Computed values

Cu₂MnSnS₄ in I4̄ by DFT-HSE06 (remark: not the ground state) -> net spin moment 0.62 μ_B/atom; vs experimental value: Cu2MnSnS4 (I-42m): saturation moment per atom = 0.5875 μB (in a saturating field, 1.4 K, vibrating-sample magnetometry)